Task: estimate the r²SCAN+rVV10 result for Na₂SrHgSb₂ in P2₁/m, monoclinic.
Answer: cell volume per atom 29.2 Å³ per atom

Task: estimate the r²SCAN result for ThPtAu in Cmcm, orthorhombic.
Answer: cell volume per atom 22.4 Å³ per atom

Task: estimate the r²SCAN+rVV10 result for K₂AgVO₅ in P2₁/m, monoclinic.
Answer: cell volume per atom 17.4 Å³ per atom

Task: estimate the rev-vdW-DF2 result for NaOH·H₂O in Pc, monoclinic.
Answer: cell volume per atom 10.2 Å³ per atom

Task: estimate the r²SCAN+rVV10 result for Zn₃Se₂Br₂ in P4̄m2, tetragonal.
Answer: cell volume per atom 25.0 Å³ per atom

Q: What does r²SCAN+rVV10 give for CeCl₂F₆ in P1̄, triclinic?
A: The cell volume per atom is 15.6 Å³ per atom.

Measurements on ThGa (Pnma) find a volume of 25.58 Å³/atom (diffraction).
Task: estimate the r²SCAN result for ThGa in Cmcm, orthorhombic.
Answer: cell volume per atom 25.8 Å³ per atom

Task: estimate the r²SCAN+rVV10 result for RbHfSe₂ in R3̄m, rhombohedral.
Answer: cell volume per atom 25.8 Å³ per atom